crystal; space group; case; observed; functional; result
ZrTi3Si3Ge; Pm; -2.4% biaxial strain in the (001) plane; -; DFT-r2SCAN; "maximum first-shell bond length around zirconium 2.949 Å; strain perpendicular to the (001) plane 2.221 %"
Ta2V3CN4; Amm2; -; -; DFT-PBEsol; average volume per atom 9.4 A^3/atom
Cs₂RbAgF₆; Fm3̄m; -; -; DFT-PBEsol; DOS near EF (about ±0.2 eV) 0.971 states/eV per atom
Cu2In2S3Se; C2; -; -; PET-MAD-S 1.6+D3(BJ) (machine-learned potential); average volume per atom 21.6 A^3/atom
HfSiO4; I41/amd; +2.4% uniaxial strain along [100]; unstrained HfSiO4 (I41/amd): volume = 10.73 Å³/atom (diffraction); DFT-PBE; average volume per atom 11.2 A^3/atom
Na₄BN₂Cl; P4/mmm; with the lattice vectors of Cu₄BN₂Cl; -; DFT-PBE; calculated minimum vertical band gap 0.453 eV
PbTiO₃; R3m; under uniaxial strain of +2% in the [0001] direction; -; MACE-MPA-0 (machine-learned potential); "ΔE vs. the undeformed cell 2.569 meV/atom; uniaxial stress (+ tensile, − compressive) 3.111 GPa"
Sb₂S₃; -; two-dimensional structure, uniaxially strained by -0.8% along a shortest lattice vector; -; HSE06@PBE; E_vac − E_CBM 4.95 eV
BaB₆; Pm3̄m; -; -; PET-OMAD-S+D3(BJ) (machine-learned potential); lowest ω_opt(Γ) (< 0 if imaginary) 240.8 1/cm
Ho2Mn3Pd3; P63/mmc; -; -; DFT-PBE; average volume per atom 17.4 A^3/atom
ordered WS₁.₅Se₀.₅; Cm; at a pressure of 4 GPa; -; DFT-PBE; calculated minimum vertical band gap 1.449 eV
ordered CrI₀.₅Br₂.₅; -; two-dimensional structure; -; HSEsol; calculated electronic band gap 2.76 eV
wurtzite GaN; P6₃mc; at a pressure of 4 GPa; GaN (2H, P63mc) at ambient pressure: band gap = 3.4 eV; GW (G₀W₀@PBE); calculated electronic band gap 3.09 eV
NiGe₂; Cmce; ε_biax = +2% in the (001) plane, all other strains zero; -; DFT-r2SCAN; "mean nearest-neighbour (NN) spacing 2.509 Å; shortest center-to-vertex distance in the Ge coordination polyhedron 2.509 Å; maximum first-shell bond length around germanium 3.113 Å"
Ta2VC3; Immm; -1.2% biaxial strain in the (001) plane; -; DFT-r2SCAN; "maximum first-shell bond length around vanadium 2.167 Å; strain perpendicular to the (001) plane 0.769 %"
Bi4Mn3FeO12; R3; -; -; PBE+U; total magnetic moment per atom 0.35 Bohr magnetons per atom